Simulation summary

Formula & Space group & System & Theory & Remark & Result & measured \\
\hline
CuHgSe2 & P21/c, #14 & - & DFT (r2SCAN) & - & net magnetic moment 0.0 μB per atom & - \\
Ti6N & P-31m & - & DFT (r2SCAN) & - & net magnetic moment 0.0 μB per atom & - \\
MgHgSi2As4 & I-4, #82 & - & r2SCANh & - & calculated band gap 1.6 eV & - \\
AgCd2AlS4 & I-4, #82 & - & DFT (r2SCAN) & - & lattice thermal conductivity along a at 300 K by the Boltzmann equation in r2SCAN 1.84 W/(m K); lattice thermal conductivity along b at 300 K by the Boltzmann equation in r2SCAN 1.84 W/(m K); lattice thermal conductivity along c at 300 K by the Boltzmann equation in r2SCAN 1.56 W/(m K); free path beyond which half of the heat is carried at 300 K by the Boltzmann equation in r2SCAN 73.0 nm; mean lattice thermal conductivity with one isotope of each element at 300 K by the Boltzmann equation in r2SCAN 1.76 W/(m K); share of the heat-carrying phonons' scattering that is by four-phonon collisions at 300 K by the Boltzmann equation in r2SCAN 25.4 % & - \\
BaTiF6 & R-3m, #166 & - & r2SCAN+U+rVV10, without spin-orbit coupling, averaged at 300 K, over all directions & - & mean hole mass 3.21 mₑ & - \\
ZrNi3Ga2 & P63/mmc, #194 & - & r2SCAN, for the best-conducting or the mean polarisation & above a zero of ε1 at 1.43 eV that is too damped to count & energy of the lowest plasmon for the best-conducting or the mean polarisation 15.25 eV & - \\
V2MoRu & Fm-3m, #225 & - & DFT (r2SCAN) & - & net magnetic moment 0.0 μB per atom & - \\
Y3AlSe6 & Cmc21, #36 & - & r2SCAN+rVV10 & - & lattice thermal conductivity along a at 300 K by the Boltzmann equation in r2SCAN 2.70 W/(m K); lattice thermal conductivity along b at 300 K by the Boltzmann equation in r2SCAN 2.00 W/(m K); lattice thermal conductivity along c at 300 K by the Boltzmann equation in r2SCAN 2.76 W/(m K); free path beyond which half of the heat is carried at 300 K by the Boltzmann equation in r2SCAN 43.7 nm; mean lattice thermal conductivity with one isotope of each element at 300 K by the Boltzmann equation in r2SCAN 2.51 W/(m K); share of the heat-carrying phonons' scattering that is by four-phonon collisions at 300 K by the Boltzmann equation in r2SCAN 4.4 % & - \\
ZrAl4C4 & P-3m1, #164 & - & DFT (r2SCAN) & - & formation energy -0.4 eV per atom & - \\
Zr6BI12 & R-3, #148 & - & r2SCAN+rVV10 & - & volume 33 Å³ per atom & volume 32.05 Å³/atom (diffraction) \\
wurtzite LiBr & P63mc & - & G0W0@r2SCAN & - & electrons' onset of fast impact ionisation by G0W0 11.89 eV; calculated band gap by G0W0, as the ionisation rates use it 7.97 eV; holes' onset of fast impact ionisation by G0W0 13.0 eV; lifetime of electrons 15 eV above the conduction bottom by G0W0 1.55 fs & LiBr (Fm-3m): band gap 7.6 eV \\
Sm3TiSb5 & P63/mcm, #193 & - & DFT (PBEsol) & 4f levels left out & calculated band gap 0.0 eV & - \\
CaGa2H2(01-11) surface & P-3m1, #164 & - & r2SCAN+rVV10 & - & surface energy 1.0 J/m² & - \\
Cu2Ga2TeS3 & C2 & - & strained cells' levels (r2SCAN, without spin-orbit coupling) & - & electrons' deformation potential 6.2 eV & - \\
InSbSe & Pm, #6 & - & r2SCAN+rVV10 & - & calculated Kane energy of the transition across the least direct gap 0.24 eV & - \\
BaSe2S & P21, #4 & temperature: 600, bands: hse06, carriers: electrons, doping: 19 & r2SCAN's bands fitted to HSE06's (with spin-orbit coupling) & - & band gap of the bands used, in HSE06 with spin-orbit coupling 2.04 eV & - \\